First-principles data

formula, space group, case, theory, remark, top optical phonon [cm-1], measured
rock-salt TiN, Fm-3m, -, r²SCAN, without LO-TO splitting, 525, -
hcp Ru, -, -, PBE, without LO-TO splitting, 252, -
monoclinic InScSe3, Cm, -, MACE-MPA-0 (machine-learned potential), without LO-TO splitting, 255, -
NaHgBr2, R-3m, -, PBEsol, doubtful: it relaxed to a cell whose proportions differ from the given one's by over 8%; without LO-TO splitting, 157, -
hexagonal Ge, P6_3/mmc, -, PBEsol, without LO-TO splitting, 112, "Ge (diamond, Fd-3m): highest zone-centre phonon = 300.7 cm⁻¹ (single crystal, 298 K, Raman scattering)"
monoclinic GeSi2O6, C2, -, r²SCAN, without LO-TO splitting, 1120, -
rhombohedral ordered InSe0.5S0.5, R3m, -, LDA, without LO-TO splitting, 269, -
hexagonal ZnTe, P6_222, -, PBE+D3, doubtful: the result may have an error that comes from the set-up or the analysis; without LO-TO splitting, 226, "ZnTe (zinc blende, F-43m): highest zone-centre phonon = 177 cm⁻¹ (single crystal, 300 K, off-resonance Raman)"
orthorhombic Sn2Hg3Ag3, Pmm2, -, PET-OMAD-S (machine-learned potential), without LO-TO splitting, 142, -
cubic Rh3YC, Pm-3m, +1.5% axial strain in the [111] direction, LDA, without LO-TO splitting, 419, -
tetragonal ordered LiCl0.75Br0.25, P4/mmm, -, SevenNet-0 (machine-learned potential), without LO-TO splitting, 333, -
tetragonal Ni2KSe2, I4/mmm, -, r²SCAN, without LO-TO splitting, 226, -
elpasolite LaLiCs2Cl6, -, -, PBE, without LO-TO splitting, 262, -
trigonal W3Ag2O9, P-3m1, -, PET-OMAD-S (machine-learned potential), without LO-TO splitting, 864, -
LaYGa2O6, P4/mmm, -, r²SCAN, without LO-TO splitting, 779, -
hexagonal close-packed Rh, -, -, GFN1-xTB (tight binding), without LO-TO splitting, 180, -